Simulation summary

Task: estimate the HSE06 result for NaCrSi$_{2}$O$_{6}$ [C2/c, no. 15].
Answer: volume 10.5 Å³/atom
Experiment gives it a volume of 10.47 Å³/atom (diffraction).

Task: estimate the RPBE result for the (103) surface of BaRh2P2 [I4/mmm].
Answer: adsorption energy of CO by RPBE -1.11 eV

Q: What does PBEsol give for a (10$\bar{1}$4)-oriented LiNbO3-type ZnSnO$_{3}$ surface (remark: may be polar)?
A: The surface energy is 1.44 J/m2.

Q: What does r²SCAN give for TiN?
A: The formation energy is -1.94 eV/atom.
As measured, it has a formation enthalpy of -336.6 kJ/mol (face-centred cubic, 298 K).

Q: What does r²SCAN give for a (111)-oriented cubic Laves phase YIr$_{2}$ surface?
A: The work function is 3.00 eV.

Task: estimate the r2SCANh result for Mg4ZrTi5O16 [P1] (no spin).
Answer: calculated least direct gap 4.41 eV and density 3.91 g/cm³

Q: What does r²SCAN give for InSbSe [Pnma, no. 62]?
A: The volume is 30.8 Å³/atom.

Q: What does HSE06 give for Ag$_{16}$Hg$_{7}$AuGe$_{8}$O$_{32}$ [P1, no. 1]?
A: The calculated band gap is 1.02 eV.

Q: What does r2SCAN+rVV10 give for a (101)-oriented Mg$_{4}$ZnO$_{5}$ surface [C2/m, no. 12]?
A: The surface energy is 1.22 J/m2.

Q: What does r²SCAN give for BaSiF$_{6}$ [F$\bar{4}$3m, no. 216]?
A: The formation energy is -3.79 eV/atom.
Experimentally, BaSiF6 (R-3m) has a formation enthalpy of -2952 kJ/mol (standard-value table reproduced from Lange's Handbook).

Task: estimate the r2SCAN+U result for Cu8FeAl15O32 [C2/m].
Answer: volume 9.4 Å³/atom

Q: What does r²SCAN give for Lu$_{3}$HgN [Pm$\bar{3}$m, no. 221]?
A: The net magnetic moment is 0.00 μB/atom.

Task: estimate the HSE06 result for Cu$_{2}$SnTeSe$_{2}$ [Imm2, no. 44].
Answer: calculated band gap 0.54 eV

Q: What does r²SCAN give for MnGa2 [P4/mmm]?
A: The shear modulus is 47 GPa and the Young's modulus is 116 GPa.

Q: What does r2SCAN+rVV10 give for HfSiS [P4/nmm]?
A: The density is 8.01 g/cm³, the energy above competing phases is -104 meV/atom, the cohesive energy is 6.16 eV/atom and the states at Fermi level is 0.12 per eV per atom.

Q: What does r²SCAN give for a (112)-oriented Ca$_{4}$Sb$_{2}$S surface [I$\bar{4}$2d, no. 122]?
A: The surface energy is 0.61 J/m2.

Q: What does r²SCAN give for K$_{5}$BrCl$_{4}$ [R$\bar{3}$m, no. 166]?
A: The net magnetic moment is 0.00 μB/atom.

Task: estimate the r²SCAN result for Mg$_{8}$Hg$_{3}$RhS$_{12}$ [P1, no. 1].
Answer: largest atomic moment 1.71 μB, magnetisation 0.00 T and lead of parallel spins over the best other order -12 meV per magnetic atom

Task: estimate the the study of doping limits (r2SCAN+rVV10, against HSE06's band edges) result for CdAl2Se4 [Fd-3m].
Answer: n-type doping limit below the conduction-band bottom 0.17 eV, p-type doping limit above the valence-band top 0.94 eV and lower doping limit 0.17 eV

Task: estimate the r²SCAN result for freieslebenite (AgPbSbS$_{3}$).
Answer: calculated band gap 1.46 eV
As measured, it has a band gap of 1.5 eV (freieslebenite).

Q: What does r2SCAN+rVV10 give for a (10$\bar{1}$2)-oriented CePdAs surface [P6$_{3}$/mmc, no. 194]?
A: The work function is 3.47 eV.

Q: What does r²SCAN give for Fe$_{3}$Co$_{3}$Si$_{2}$ [Pmmm, no. 47]?
A: The shear modulus is 120 GPa and the Young's modulus is 306 GPa.

Task: estimate the r2SCAN+rVV10 result for Y$_{2}$CSe [P6$_{3}$/mmc, no. 194].
Answer: volume 20.2 Å³/atom

Task: estimate the r2SCAN+U result for murdochite-type Ni$_{6}$MnO$_{8}$.
Answer: lowest optical vibration at Γ 155 cm⁻¹